Simulation summary

PET-OMAD-S (machine-learned potential) run on AuCu5Sn4Bi2 [Cm] finished: cell volume per atom = 20 Å^3/atom
PBEsol run on TiSi [P63/mmc] finished: cell volume per atom = 20 Å^3/atom
PBE run on scheelite-type NaO4I [I41/a], pressurized to 6 GPa finished: cell volume per atom = 13 Å^3/atom [experiment: NaO4I (I41/a) at ambient pressure: volume = 14.18 Å³/atom (diffraction)]
LDA run on PbSiC2 [Pmm2], at 1 GPa finished: cell volume per atom = 15 Å^3/atom